Calculated properties

Compound & Symmetry & System & Method & Remark & Result & experiment \\
\hline
hexagonal YFe & #194 & - & r2SCAN & - & calculated energy gap 0.00 eV & - \\
rhombohedral Mo$_2$Co$_3$ & #166 & - & EAM (force field) & - & Hill shear modulus 51.82 GPa; E$_{Hill}$ 140.3 GPa; elastic constant C$_{11}$ 266.6 GPa; elastic constant C$_{12}$ 118.8 GPa; elastic constant C$_{13}$ 95.59 GPa; elastic constant C$_{33}$ 287.1 GPa & - \\
orthorhombic CaEuFe$_4$Si$_4$ & #65 & (010) biaxial strain, ε$_∥$ = -3%, ε$_⊥$ = 0 & PBEsol & - & net spin moment 0.93 Bohr magnetons per atom & - \\
triclinic C$_5$H$_5$N$_3$O & #2 & at a pressure of 6 GPa & MACE-MPA-0+D3(BJ) (machine-learned potential) & - & volume per atom 8.0 A^3/atom & C5H5N3O (P-1) at ambient pressure: volume 9.62 Å³/atom (122 K, diffraction) \\
hexagonal InN (indium mononitride) & #194 & - & r2SCAN & - & calculated density 8.211 g/cc; mean distance to the closest neighbouring atom 2.355 Å; lattice parameter along the a axis 3.263 Å; length of lattice vector c 5.652 Å; shortest In nearest-neighbor distance 2.355 Å & InN (P63mc): density 6.88 g/cm³ \\
cubic Pd$_6$BBi$_2$ & #225 & - & LAK & - & volume per atom 18.1 A^3/atom & - \\
cubic PdPt$_3$In$_4$ & #229 & under uniaxial strain of +1.5% in the [110] direction, other dimensions fixed & HSE06 & - & calculated energy gap 0.00 eV & - \\
monoclinic MnFeCo$_2$Pd$_6$ & #11 & - & HSE06 & doubtful: it includes the strain energy of another functional's geometry & ΔH$_f$ -0.39 eV/atom & - \\